Simulation summary

compound, space group, system, method, remark, result, expt.
gallium(III) antimonide (GaSb), -, strained +2.25% in shear between [110] and [001], r2SCAN0, -, calculated band gap 1.61 eV, "unstrained GaSb (zinc blende, F-43m): band gap 0.72 eV (300 K, optical absorption)"
LiO8, Cm, -, r2SCAN+D3(BJ), -, volume 10.1 Å³/atom, -
TaRuAgCu, Pmmm, -, PBEsol, -, lowest optical phonon at the zone centre (negative if imaginary) 108.0 cm⁻¹, -
hexagonal perovskite Ba5Ta4O15, -, "ε_[1-100] = -0.8%, uniaxial", PBEsol, -, lowest optical phonon at the zone centre (negative if imaginary) 64.11 cm⁻¹, -
Sc3AsS2Se4, Cm, "ε_[010] = +2.25%, uniaxial", LDA, -, volume 21.5 Å³/atom, -
Ta3Li2, I4/mmm, using the Ta3Cu2 cell parameters, PBEsol, -, lowest optical phonon at the zone centre (negative if imaginary) 93.24 cm⁻¹, -
Hf2PtS6, P-3m1, -, MACE-MPA-0+D3(BJ) (machine-learned potential), -, volume 20.4 Å³/atom, -
Ta2W2Mo, I4mm, -, v2-sregTM, -, density of states within about 0.2 eV of the Fermi level 0.512 states/eV per atom, -
ScPtCd, I4mm, using the ScPtAu cell parameters, PBEsol, -, "density of states within about 0.2 eV of the Fermi level 0.322 states/eV per atom; mean Fermi velocity 5.319 10⁵ m/s; Drude plasma energy (mean over directions) 3.901 eV; Drude plasma energy (in the basal plane) 4.429 eV; Drude plasma energy (along c) 2.533 eV; resistivity times mean free path, ρλ (mean over directions) 19.04 10⁻¹⁶ Ω m²", -
CuAu-ordered copper aluminium disulphide, -, -, PBEsol, -, formation energy -0.83 eV/atom, -
LiFeSn2O6, R3, -, HSE06, not the ground state; without LO-TO splitting, highest zone-center phonon frequency 685 cm-1, -
ScRu2GeP, I4mm, -, PET-MAD-S 1.6 (machine-learned potential), without LO-TO splitting, highest zone-center phonon frequency 412 cm-1, -
strontium hexafluorogermanate (SrGeF6), R-3m, -, PET-MAD-S 1.6+D3(BJ) (machine-learned potential), -, bulk modulus 69 GPa, -
Ti2Mo2S5Te3, P3m1, +0.75% uniaxial strain along [1-100], optB86b-vdW, -, calculated band gap 0.00 eV, -
Ag3VTe4, P-43m, "(110) biaxial strain, ε = +1%", HSE06, without LO-TO splitting, highest zone-center phonon frequency 271 cm-1, -
V8Pd, I4/mmm, under 3 GPa, PBEsol, -, volume 12.9 Å³/atom, -